Computed values

Calculations on ordered In0.25Ga0.75Sb0.75As0.25 (No. 6) with PBE0 yield a calculated electronic band gap of 1.20 eV.
Calculations on Ba2Al7Sn (No. 115) (cell parameters taken from Ba2Al7Ge) with DFT-PBEsol yield a ρ(300 K) of 18.2 micro-ohm cm.
Calculations on AgC2N3 (No. 63) with rVV10 (remark: doubtful: it relaxed to a cell whose proportions differ from the given one's by over 8%; without LO-TO splitting) yield a highest-frequency Γ mode without LO–TO splitting of 2323 cm-1.
With DFT-r2SCAN, we obtain for MgZnSb2O7 (No. 5) an electron band mass of 0.32 mₑ.
With AM05, we obtain for YCoIn2 (No. 63) an E_f of -0.30 eV atom⁻¹.
With DFT-PBEsol, we obtain for Mn2OSe (I-42d) (remark: not the ground state) a volume of 17.6 Å³ per atom.
Calculations on Ca3AuN (No. 221) (under uniaxial strain of +1.2% in the [001] direction) with DFT-HSE06 yield a near-Fermi-level density of states (DOS, window half-width ≈ 0.2 eV) of 0.441 states/eV per atom, a strain-induced change in total energy of 0.900 meV atom⁻¹ and a σ_uniaxial (tensile > 0) of 1.068 GPa.
With DFT-PBEsol, we obtain for ordered Ga0.75Al0.25As0.5Sb0.5 (No. 160) a volume of 25.7 Å³ per atom.
With DFT-HSE06, we obtain for ordered Zn0.4Cd0.6S0.2Se0.8 (No. 44) ((001) plane strained biaxially by +1.5%) a volume of 26.1 Å³ per atom.
With DFT-r2SCAN, we obtain for Zn4InGaO7 (No. 194) a lowest zone-centre optic mode frequency (negative when imaginary) of 24.96 cm-1, an orientationally averaged electronic relative permittivity ε_r,∞ of 4.152 and a direction-averaged n(0) of 2.038.
With DFT-HSE06, we obtain for ordered In0.25Al0.25Ga0.5Sb0.75As0.25 (No. 6) (remark: doubtful: it includes the strain energy of another functional's geometry) an E_f of -0.24 eV atom⁻¹.
With DFT-PBEsol, we obtain for TiRu (No. 62) a near-Fermi-level density of states (DOS, window half-width ≈ 0.2 eV) of 0.725 states/eV per atom.
Calculations on ordered Mg0.25Cd0.75S0.75Se0.25 (No. 156) ((0001) plane strained biaxially by -1.2%) with DFT-PBEsol yield a strain-induced change in total energy of 2.041 meV atom⁻¹ and an avg. in-plane stress (+ = tension) of -1.091 GPa.
Calculations on TaAgGe2 (P4/nmm) with DFT-HSE06 yield a B_0 of 141 GPa.
With HISS, we obtain for Cd2Al (Cmmm) a volume of 20.4 Å³ per atom.
Calculations on BaSr2Zn (No. 139) with optB86b-vdW (remark: doubtful: it includes the strain energy of another functional's geometry) yield an E_f of -0.11 eV atom⁻¹.
With PBEsol+DMFT, we obtain for PbRhCl6 (R-3m) (on the lattice of BaRhCl6) a largest screened d-shell local moment in the paramagnetic phase of 0.595 Bohr magnetons and a largest instantaneous d-shell moment m_inst of 1.385 Bohr magnetons.
Calculations on Na2Ga2STe3 (P3m1) with r2SCAN+D3(BJ) (remark: without LO-TO splitting) yield a highest-frequency Γ mode without LO–TO splitting of 356 cm-1.
With DFT-HSE06, we obtain for ordered In0.2Al0.8N (No. 160) a calculated electronic band gap of 2.52 eV. Measurements on In0.2Al0.8N (alloy, P63mc) find a band gap of 4.44 eV (film, in the basal plane, 300 K, spectroscopic ellipsometry).
With optB88-vdW, we obtain for AgCuHfSe3 (Cmcm) an E_f of -0.73 eV atom⁻¹.
With DFT (LDA), we obtain for In2Al2N3P (Pmm2) a volume of 14.6 Å³ per atom.
With DFT-PBEsol, we obtain for TiSiO4 (I41md) an E_f of -2.87 eV atom⁻¹.
With DFT-HSE06, we obtain for InSbF6 (C2/m) a calculated electronic band gap of 4.17 eV.
Calculations on HfVW (No. 156) with MACE-MPA-0 (machine-learned potential) yield an E_f of 0.12 eV atom⁻¹.